Calculated properties

With vdW-DF3-opt1, we obtain for the (110) surface of LaYRuPd (F-43m) (7.4 Å film) (remark: doubtful: it includes the strain energy of another functional's geometry) an E_surf of 1.3 J/m^2.
With DD-RSH-CAM, we obtain for Rb incorporated on the K sublattice in KCdCO3F (P-6c2) (substitution level 1/6) a calculated max. energy gap near E_F of 8.162 eV and a calculated gap between the highest occupied and lowest unoccupied levels of 8.162 eV. Experiment gives undoped KCdCO3F (P-6m2) an optical gap of 5.11 eV (powder, diffuse reflectance).